Computed values

1. RbZnCdBO3Cl2 (R3): vdW-DF3-opt1 atomic volume 22.7 A^3/atom
2. TaB (Cmcm, #63): DFT-r2SCAN atomic volume 11.2 A^3/atom; vs experiment: volume 11.21 Å³/atom (diffraction)
3. Zn4BiTeSBr (I-4m2, #119): r2SCAN+SOC atomic volume 23.3 A^3/atom
4. ordered Sn0.5Ge2.5N4 (F-43m, #216), (001) plane strained biaxially by -0.8%: DFT-r2SCAN atomic volume 10.4 A^3/atom
5. Ni5AsTe2 (I4/mmm, #139): rVV10 atomic volume 17.0 A^3/atom
6. Ag3Sb (Pmmn), +2.25% biaxial strain in the (010) plane: DFT-PBEsol atomic volume 19.1 A^3/atom; vs experiment: unstrained Ag3Sb (Pmmn): volume 19.03 Å³/atom (diffraction)
7. Sc2ZnO4 (R3m, #160), under 12 GPa: DFT-PBEsol atomic volume 11.3 A^3/atom
8. Zr3Mg2 (R-3m, #166): DFT-PBEsol atomic volume 21.6 A^3/atom
9. Sc6TaO12 (R-3, #148): DFT-PBEsol atomic volume 11.3 A^3/atom
10. In8NP7 (P-4m2, #115): DFT-r2SCAN atomic volume 24.2 A^3/atom
11. InAl4P4As (R3m, #160): DFT (LDA) atomic volume 21.5 A^3/atom
12. CsRb2Au3As2 (R-3m, #166): PET-OMAD-S+D3(BJ) (machine-learned potential) atomic volume 27.2 A^3/atom
13. VMoC2 (R3m, #160): SevenNet-0 (machine-learned potential) atomic volume 9.8 A^3/atom
14. B5N4Sb (I-4): DFT-PBEsol atomic volume 7.9 A^3/atom
15. SnSe (P21/m, #11): DFT (LDA) (remark: doubtful) atomic volume 24.7 A^3/atom; vs experiment: SnSe (Fm-3m): volume 27.27 Å³/atom (diffraction)
16. cubic TiAl3: PET-OMAD-S (machine-learned potential) atomic volume 15.4 A^3/atom